Calculated properties

We ran GGA-PBE on PbFCl-type lanthanum oxyiodide (P4/nmm) and found that its average volume per atom is 29.4 A^3/atom. Experimentally, LaOI (P4/nmm) has a volume of 26.12 Å³/atom (diffraction).
When cubic lead titanate is calculated with RPBE, the average volume per atom is 12.8 A^3/atom. When PbTiO3 (P4mm) is measured, the volume is 12.67 Å³/atom (158 K, diffraction).
We ran r2SCAN+rVV10 on Cd5SnS5Se (P3m1) (at 0.5 GPa) and found that its average volume per atom is 26.6 A^3/atom.
We ran DFT-LDA on LiBS2 (P3m1) (-1% uniaxial strain along [0001]) and found that its average volume per atom is 14.2 A^3/atom.
When InGa2Al3N6 (Cm) ([100] axis strained uniaxially by +1.5%) is calculated with MACE-MPA-0 (machine-learned potential), the average volume per atom is 11.8 A^3/atom.
When PbLaFe2O6 (R32) is calculated with GGA-PBEsol, the average volume per atom is 11.2 A^3/atom.
We ran PET-OMAD-S+D3(BJ) (machine-learned potential) on TaNbO5 (P2/m) (under biaxial strain of -0.5% in the (010) plane) and found that its average volume per atom is 12.0 A^3/atom.
We ran GGA-PBE on ordered Cd0.25Mg0.75S0.5Se0.5 (Cmm2) (under biaxial strain of +1.5% in the (001) plane) and found that its average volume per atom is 26.1 A^3/atom.
We ran GGA-PBEsol on ordered Ga0.6Al0.4As (Imm2) and found that its average volume per atom is 22.8 A^3/atom.
When GaB3N2As2 (P3m1) is calculated with r2SCAN+rVV10, the average volume per atom is 13.4 A^3/atom.
When ordered Nb0.5Ta0.5W (P2/m) (under biaxial strain of -2.4% in the (001) plane) is calculated with PET-OMat-S (machine-learned potential), the average volume per atom is 16.8 A^3/atom.
When Zr3S2Se2Te2 (C2/m) is calculated with DFT-LDA, the average volume per atom is 24.7 A^3/atom.
When ordered Ga0.25Al0.75Sb0.5As0.5 (Amm2) is calculated with MACE-MPA-0 (machine-learned potential), the average volume per atom is 26.5 A^3/atom.
When SrTiN2 (P4/nmm) (pressure: 10 GPa) is calculated with MACE-MPA-0+D3(BJ) (machine-learned potential), the average volume per atom is 13.4 A^3/atom.
When ordered PbZr0.5Ti0.5O3 (P4/mmm) is calculated with MACE-MPA-0 (machine-learned potential), the average volume per atom is 13.8 A^3/atom.
When tetragonal tin monophosphide is calculated with PET-MAD-S 1.6 (machine-learned potential), the average volume per atom is 22.4 A^3/atom.